Calculated properties

Compound  Symmetry  Theory  Volume [Å³/atom]  experiment
aluminium nitride  Fm-3m  r²SCAN  8.3  AlN (P63mc): volume = 10.43 Å³/atom (diffraction)